Computed values

According to MACE-MPA-0 (machine-learned potential), tetragonal In4 P3 Sb1 (I-42m) has a bulk modulus B of 60 GPa.

According to GGA-PBEsol, hexagonal Ag1 Co1 (P-6m2) has a bulk modulus B of 156 GPa.

At the GGA-PBEsol level, orthorhombic Co1 Ge1 Pt1 Si1 (Pmc2_1) shows a density of states N(E) averaged over approximately E_F ± 0.2 eV of 0.241 states/eV per atom.

According to DFT-LDA, CoNiSi2 (P21) (remark: doubtful: it includes the strain energy of another functional's geometry) has a formation energy per atom of -0.7 eV/atom.

At the GGA-PBEsol level, rhombohedral Al2 As5 Ga2 In1 (R3m) shows a shear modulus (VRH average) of 36.98 GPa, a Young's modulus (Voigt–Reuss–Hill average) of 93.36 GPa, an elastic stiffness coefficient c11 of 120.9 GPa, an elastic stiffness coefficient c12 of 40.47 GPa and an elastic stiffness coefficient c13 of 33.71 GPa.

According to r²SCAN, the (010) surface of Na2Ag3Cl5 (C2/m) (5.9 Å film) has an EA of 3.0 eV.

At the DFT-LDA level, the (110) surface of zinc-blende GaSb (F-43m) (8.6 Å film) shows a mean NN distance of 2.608 Å, a separation of the film's two opposite outermost atomic planes of 6.987 Å and a smallest interatomic separation of 2.596 Å.

According to GGA-PBE, fluorine at the oxygen position (site 5 of 5) in orthorhombic Hf1 O6 Pb2 Ti1 (Pmm2) (with 8.33% fluorine) has a calculated largest energy gap near the Fermi level of 2.487 eV and a calculated energy of the lowest unoccupied state relative to the highest occupied state of 0.000 eV.

According to PET-MAD-S 1.6 (machine-learned potential), a tetragonal N2 Ta1 Ti2 W1(110) slab (P4mm) (4.3 Å slab) has a specific surface energy of 1.7 J/m^2.

According to r²SCAN, monoclinic Al1 As1 Ga1 Sb1 (Pm) has a hole effective mass (harmonic mean over directions) of 0.118 m_0.

At the rev-vdW-DF2 level, the (11-20) surface of CoPt (R-3m) (9.3 Å film) shows a net magnetization of 1.1 Bohr magnetons per atom.

At the GGA-PBEsol level, CuIr3 (Pm-3m) shows a formation energy per atom of 0.2 eV/atom.

At the GGA-PBE level, the (001) surface of MoGeSi (Cmcm) (4.6 Å film) shows a specific surface energy of 1.8 J/m^2.

According to PET-OMAD-S (machine-learned potential), silver at the palladium position in orthorhombic Au2 In3 Pd1 (Cmmm) (1 out of 6) (remark: doubtful: it relaxed to a cell whose proportions differ from the given one's by over 8%) has an energy of substitution of 0.4 eV.

According to vdW-DF, the (110) surface of rock-salt MgSe (Fm-3m) (11.7 Å film) has a specific surface energy of 0.8 J/m^2.

At the LAK level, cadmium at the copper position in half-Heusler MgCuSb (1 out of 8) shows a density of states N(E) averaged over approximately E_F ± 0.4 eV of 0.133 states/eV per atom.

According to GGA-PBE, a tetragonal As1 Li1 N4 Na1 P1(100) slab (I-4) (12.4 Å slab) has an E_vac − E_VBM of 4.5 eV.

According to DFT-LDA, the (110) surface of ZrHfN2 (P4/mmm) (9.1 Å film) has an E_vac − E_F of 2.3 eV.

At the AM05 level, cubic Li1 Pd2 Sn1 (Fm-3m) shows a density of states N(E) averaged over approximately E_F ± 0.4 eV of 0.409 states/eV per atom.

According to r²SCAN, a monoclinic Mo1 Ni4 Ti1(110) slab (C2/m) (5.0 Å slab) has a density of states N(E) averaged over approximately E_F ± 0.2 eV of 1.152 states/eV per atom.

At the EAM (force field) level, hcp elemental iron (P6_3/mmc) shows an average volume per atom of 12 Å³/atom. In experiments on Fe (Im-3m), the volume is 11.78 Å³/atom (diffraction).

At the MEAM (force field) level, the (110) surface of CoCu2 (I4/mmm) (6.9 Å film) shows a specific surface energy of 1.6 J/m^2.

According to r²SCAN+D4, the (11-20) surface of In3NP2 (P3m1) (3.9 Å film) has an EA of 3.7 eV.

According to GGA-PBE, Nb substituting for Mo (site 2 of 2) in a sheet of WMo2ReS8 (25% Nb) has a density of states N(E) averaged over approximately E_F ± 0.4 eV of 0.126 states/eV per atom.

At the HSE level, a trigonal As1 Cd2 Cl1(11-20) slab (P3m1) (9.0 Å slab) shows a calculated minimum direct band gap of 1.448 eV.

At the GGA-PBEsol level, a (10-10) film of PtCrSb2 (about 7 Å thick) shows a net magnetization of 0.8 Bohr magnetons per atom.

At the PBE+D3(BJ) level, trigonal Se4 Sn1 Ti1 (P-3m1) shows a density of states N(E) averaged over approximately E_F ± 0.4 eV of 0.280 states/eV per atom.

According to GGA-PBEsol, the (0001) surface of trigonal Te (P3121) (4.0 Å film) has an E_vac − E_F of 4.1 eV. In the lab, Te (P3121) shows a work function of 4.7 eV (polycrystal, preferred literature value).

At the GGA-PBE level, orthorhombic Cd2 Hf1 O4 (Pbam) shows a density ρ of 8.229 g/cm³, a mean NN distance of 2.145 Å, a unit-cell parameter a of 5.570 Å, a b-axis lattice constant of 10.47 Å, a unit cell dimension c of 3.233 Å and a mean separation ⟨d⟩ between hafnium and its 6 closest neighbors of 2.107 Å.

At the DFT-LDA level, the (0001) surface of MoRu3 (P63/mmc) (10.7 Å film) shows a specific surface energy of 2.9 J/m^2.

According to GGA-PBE, bismuth at the arsenic position (next to 3 Ga and 1 In) in rhombohedral As3 Ga4 In1 P2 (R3m) (with 8.33% bismuth) has a calculated energy of the lowest unoccupied state relative to the highest occupied state of 0.000 eV.

According to GGA-PBEsol, an orthorhombic Ge1 Si3 W2(010) slab (Amm2) (9.2 Å slab) (remark: doubtful) has a density of states N(E) averaged over approximately E_F ± 0.2 eV of 0.510 states/eV per atom.